Calculated properties

Mn2C (I4/mcm) by DFT (PBEsol) -> heat of formation 0.07 eV/atom
Cs<sub>2</sub>BeSi (No. 63) by DFT (r2SCAN) (remark: doubtful: it includes the strain energy of another functional's geometry) -> heat of formation 0.10 eV/atom
GaBr<sub>2</sub> (No. 8) by vdW-DF-cx -> average volume per atom 32.6 Å³ per atom
KMgPO<sub>4</sub> (No. 14) by DFT (PBEsol) -> lowest optical-branch frequency at the BZ center (negative for an imaginary mode) 41.77 cm^-1, average high-frequency dielectric constant 2.382, direction-averaged n(0) 1.543
Hf<sub>4</sub>C<sub>2</sub>TeSe (No. 187) by hybrid DFT (HSE06) -> average volume per atom 16.6 Å³ per atom
Mo2CrNiN (P4/mmm), on the lattice of Mo2CrPtN by DFT (PBEsol) -> D(E) averaged from about 0.2 eV below to about 0.2 eV above E<sub>F</sub> 1.067 states/eV per atom, spin polarization near E<sub>F</sub> 3.12 %, max. atomic spin moment m<sub>s</sub> 0.829 μ_B, magnetocrystalline anisotropy energy (positive for an easy axis) -0.045 meV/atom, volumetric magnetocrystalline anisotropy K<sub>mc</sub> (positive for easy axis, negative for easy plane) -0.567 MJ/m³, atomic orbital magnetic moment (most magnetic element) -0.012 μ_B
LaPo (Fm-3m) by TM -> heat of formation -1.30 eV/atom
GaSF (P3m1), at 2 GPa by DFT (LDA) -> m<sub>e</sub>* 0.26 m_0
BeZnSi<sub>2</sub>As<sub>4</sub> (No. 121) by DFT (LDA) -> calculated bandgap energy 0.33 eV
WSe<sub>2</sub> (No. 11) by HSE06+D3(BJ) (remark: doubtful: it includes the strain energy of another functional's geometry) -> heat of formation -0.47 eV/atom; vs measured: WSe2 (P63/mmc): formation enthalpy = -185.5 kJ/mol (powder, 298.15 K, fluorine combustion calorimetry)
CaPb<sub>2</sub>SnTe<sub>3</sub>S (No. 6) by PET-MAD-S 1.6 (machine-learned potential) -> average volume per atom 32.3 Å³ per atom
MoAl<sub>2</sub> (No. 139) by hybrid DFT (HSE06) (remark: doubtful: the cell is unstable against strain in DFT) -> single-crystal elastic constant C11 86.43 GPa, single-crystal elastic constant C12 262.2 GPa, single-crystal elastic constant C13 101.6 GPa, single-crystal elastic constant C33 227.0 GPa, single-crystal elastic constant C44 86.56 GPa
PbH<sub>3</sub>BCl<sub>5</sub>NSi (No. 11) by r²SCAN+rVV10 -> hole effective mass (harmonic mean over directions) 3.230 m_0
K2CaTa2O7 (I4/mmm) by DFT (PBEsol) -> average volume per atom 14.1 Å³ per atom
N (R-3c), +2.4% shear strain between [1-100] and [11-20] by HSE06+D3(BJ) -> calculated minimum direct band gap 9.454 eV; vs measured: N2 (Pa-3): optical gap = 8.5 eV (film, 6 K, VUV absorption)
MnSn2 (I4/mcm) by DFT (PBEsol) -> D(E) averaged from about 0.4 eV below to about 0.4 eV above E<sub>F</sub> 0.618 states/eV per atom, spin polarization near E<sub>F</sub> -27.76 %, max. atomic spin moment m<sub>s</sub> 2.172 μ_B, magnetocrystalline anisotropy energy (positive for an easy axis) -0.148 meV/atom, volumetric magnetocrystalline anisotropy K<sub>mc</sub> (positive for easy axis, negative for easy plane) -1.264 MJ/m³, atomic orbital magnetic moment (most magnetic element) 0.035 μ_B; vs measured: ordered moment = 2.36 μB (CuAl2 (C16) type, for Mn, 77 K, neutron diffraction)
PdPt<sub>2</sub>AgO<sub>6</sub> (No. 65), under biaxial strain of +1.6% in the (001) plane by WC -> calculated bandgap energy 0.00 eV
Na4K2I5Cl (C2/m), on the lattice of Na4Ag2I5Cl by AM05 -> m<sub>e</sub>* 0.32 m_0
Hf<sub>4</sub>AuGeC<sub>2</sub> (No. 187), under biaxial strain of +1.5% in the (0001) plane by MVS -> calculated bandgap energy 0.00 eV
Au<sub>4</sub>NiGa (No. 65) by DFT (r2SCAN) -> elastic Debye temperature θ<sub>D</sub> 167.5 K
SrCaSSe (No. 160) by hybrid DFT (HSE06) -> heat of formation -2.26 eV/atom
Ba<sub>4</sub>Al<sub>2</sub>Ge<sub>2</sub>AsP (No. 6) by DFT (r2SCAN) (remark: doubtful: two programs disagree under PBEsol) -> lattice parameter a 8.014 Å
WPd2Ni2 (C2/m) by DFT (PBEsol) -> D(E) averaged from about 0.2 eV below to about 0.2 eV above E<sub>F</sub> 0.813 states/eV per atom
Cu<sub>2</sub>MnGeS<sub>4</sub> (No. 121), under biaxial strain of +1% in the (001) plane by DFT (r2SCAN) -> average volume per atom 19.1 Å³ per atom